Computed values

## clinoenstatite (MgSiO3)
SevenNet-l3i5 (machine-learned potential) results
mean atomic volume: 10.8 A^3/atom
experiment: volume 10.39 Å³/atom (diffraction)